When Cs2WBr6 (Fm-3m) is measured, the volume is 34.34 Å³/atom (diffraction). Cs2WBr6 (space group Fm-3m) was studied in r²SCAN, where its V/N equals 35 A^3/atom. Within GGA-PBEsol, monoclinic HfZrTi2Si4 (space group Pm, No. 6) (superlattice period 1 + 1) is found to have a formation enthalpy of -0.9 eV per atom. Within GGA-PBE, tetragonal TiSnSe4 (space group I-4, No. 82) (superlattice period 1 + 1) is found to have an electron effective mass m* of 0.63 m0. Within MACE-MPA-0+D3(BJ) (machine-learned potential), tetragonal ordered Sn0.5Si0.5O2 (space group P-421m, No. 113) is found to have a formation enthalpy of -2.3 eV per atom. Within LDA, a 2D slab of GaSe is found to have an electron affinity (EA) of 4.1 eV. monoclinic Mg2SnGeO6 (space group Cm, No. 8) (superlattice period 1 + 1) was studied in LDA (remark: doubtful: it includes the strain energy of another functional's geometry), where its formation enthalpy equals -2.1 eV per atom. Within GGA-PBEsol, monoclinic In2GaAlAs2P2 (space group Pm, No. 6) (superlattice period 2 + 2) is found to have a mass density of 4.661 g cm⁻³, a mean distance to the closest neighbouring atom of 2.443 Å, a unit-cell parameter a of 5.772 Å, a unit-cell parameter b of 4.074 Å, a length of lattice vector c of 8.152 Å and a cell angle beta (conventional cell) of 90.02 deg. A 2D slab of MoSe2 (180°-twisted bilayer with Se in the hollow position) was studied in PBE+D2, where its electron affinity (EA) equals 3.9 eV. hexagonal ordered Hf0.5Ti0.5C (space group P-6m2, No. 187) was studied in SCAN, where its density of electronic states g(E) within roughly 0.4 eV on either side of the Fermi level equals 0.136 states/eV per atom. Within HSE06@PBE, a 2D slab of BiSbTe3 (double layer, interlayer rotation 180°, Te at the Bi top site) (remark: doubtful) is found to have an ionization energy of 4.9 eV. Within r²SCAN, Ba2Sb (space group I4/mmm) is found to have a V/N of 44 A^3/atom. monoclinic InGa2AlAs4 (space group Pm, No. 6) was studied in PBEsol+D3(BJ), where its electron effective mass m* equals 0.03 m0. monoclinic HfZrCN (space group C2/m, No. 12) (superlattice period 1 + 1) was studied in GGA-PBE, where its density of electronic states g(E) within roughly 0.4 eV on either side of the Fermi level equals 0.236 states/eV per atom. rhombohedral AlInPAs (space group R3m, No. 160) was studied in GGA-PBE, where its V/N equals 25 A^3/atom. monoclinic Co2Ni2Si3Ge (space group Pm, No. 6) was studied in MACE-MPA-0 (machine-learned potential), where its Debye temperature from elastic wave velocities equals 507.8 K. Experiment gives Pd (Fm-3m) a plasma energy of 5.67 eV (from infrared Drude fit, optical). Within GGA-PBE, face-centered cubic Pd is found to have a ħω_p (directional average) of 7.065 eV and an orientation-averaged ρλ product of 4.298 10⁻¹⁶ Ω m².